DFT results

## Ni3Ga2Sn2 in Cm, monoclinic, ε_[100] = -1%, uniaxial
DFT-PBE results
calculated band gap: 0.00 eV

## zinc telluride (ZnTe) in P6422, hexagonal
PET-MAD-S 1.6 (machine-learned potential) results
volume per atom: 26.0 A^3/atom
experiment: ZnTe (F-43m): volume 28.22 Å³/atom (diffraction)

## NaCl-type mercury telluride
DFT-PBE results
N(E) within ~0.2 eV of EF: 0.552 states/eV per atom
⟨vF⟩: 8.809 10⁵ m/s

## ordered Ge0.25Si0.75O2 in P-4m2, tetragonal
rev-vdW-DF2 results
conduction-band effective mass: 0.72 m_0